## ordered Hf0.25Zr0.75Ga in #8
r2SCAN meta-GGA results
volume per atom: 19.0 A^3/atom

## zinc tin nitride in #160
r2SCAN meta-GGA results
volume per atom: 13.6 A^3/atom

## WSb2 in #140
MACE-MPA-0 (machine-learned potential) results
volume per atom: 21.2 A^3/atom

## CrRh2Sn in #139
r2SCAN meta-GGA results
volume per atom: 15.1 A^3/atom

## TlAlPAs in #9
DFT-LDA results
volume per atom: 24.2 A^3/atom

## Hg3Zn3S2Te4 in P3m1
MACE-MPA-0 (machine-learned potential) results
volume per atom: 30.1 A^3/atom

## Hf3MoC2Si2 in #156
PET-OMat-S (machine-learned potential) results
volume per atom: 14.8 A^3/atom

## ordered CdS0.75Te0.25 in #8
Stillinger-Weber (force field) results
volume per atom: 26.9 A^3/atom

## NbRh2Hg in #139, -2% isotropic strain within the (001) plane
BEEF-vdW results
volume per atom: 16.3 A^3/atom

## Ag5PdSn2 in #139
r2SCAN meta-GGA results
volume per atom: 18.3 A^3/atom

## PtPdCo2Ni2 in Imm2
HSE06 hybrid DFT results
volume per atom: 13.1 A^3/atom

## Ca10CuAg in I4/mmm, -1.2% biaxial strain in the (110) plane
DFT (PBEsol) results
volume per atom: 33.5 A^3/atom

## ordered Cd0.5Mg0.5S in #31, uniaxial strain ∥ [001]: -1.2%
CHGNet 0.3.0+D3(BJ) (machine-learned potential) results
volume per atom: 23.7 A^3/atom

## CaAuSb in #38
r2SCAN meta-GGA results
volume per atom: 26.2 A^3/atom
measured: CaAuSb (P63/mmc): volume = 23.85 Å³/atom (diffraction)

## K2TeBr3Cl3 in #8
PBEsol+D3(BJ) results
volume per atom: 27.8 A^3/atom

## beryllium telluride in #136, uniaxial strain ∥ [110]: -1%
r2SCAN meta-GGA results
volume per atom: 23.7 A^3/atom